K2Pb2O3 (space group I213) by HSE06 => volume 22.1 Å³ per atom [experimental value: volume 21.31 Å³/atom (diffraction)]
CsRuO3 (space group P-6m2) by r2SCAN => largest atomic moment 1.05 μB, magnetisation 0.00 T, lead of parallel spins over the best other order -148.6 meV per magnetic atom
NdMnWO6 (space group P21) by r2SCAN+U => volume 12.8 Å³ per atom
RbInGa2 (space group Imm2) by r2SCAN => volume 28.4 Å³ per atom
Fe2TiO4 (space group C2/m) by r2SCAN+U => net magnetic moment 1.14 μB per atom [experimental value: Fe2TiO4 (spinel, Fd-3m): saturation moment per atom 0.0514 μB]
CsCu2CrSe4 (space group Ama2) by r2SCAN => net magnetic moment 0.12 μB per atom
LiLuWO5 (space group P21/c) by HSE06 => formation energy -2.67 eV per atom
AgCrF4 (space group P21/c) by r2SCAN+U => net magnetic moment 0.00 μB per atom
RbZn4Sb4 (space group Cmmm) by r2SCAN+rVV10 => density 5.08 g/cm³, cohesive energy 2.22 eV/atom, states at Fermi level 0.223 per eV per atom
Na4(O2)(OH)2 (space group Cmce) by r2SCAN+rVV10 => formation energy -1.35 eV per atom
LaIrGa (space group P-62m), NM calculation by r2SCAN => volume 20.9 Å³ per atom
Bi2O3 (space group R32) by PBE => net magnetic moment 0.00 μB per atom